Calculated properties

| Compound | Space group | System | experimental value | Method | Result |
|---|---|---|---|---|---|
| AuAgZn2 | Fm-3m, no. 225 | - | - | GGA-PBE | elastic constant C44 52.13 GPa; Poisson's ratio (Hill average) 0.402 |
| Mg5Zn2O7 | C2/m, no. 12 | +1.5% uniaxial deformation along [010] | - | r²SCAN | mean electron mass 0.34 electron masses |
| W2CoB2 | Immm, no. 71 | - | a = 3.177 Å (quoted experimental cell, on the paper's own axes) | GGA-PBEsol | lattice constant a 3.164 Å; lattice constant b 4.528 Å; lattice constant c 7.049 Å; density 14.74 g/cm³; mean distance to the nearest neighbour 2.093 Å; shortest distance from W to its first shell of neighbours 2.323 Å |
| ordered Ge0.5Si0.5O2 | P321, no. 150 | - | - | GGA-PBE | calculated band gap 3.7 eV |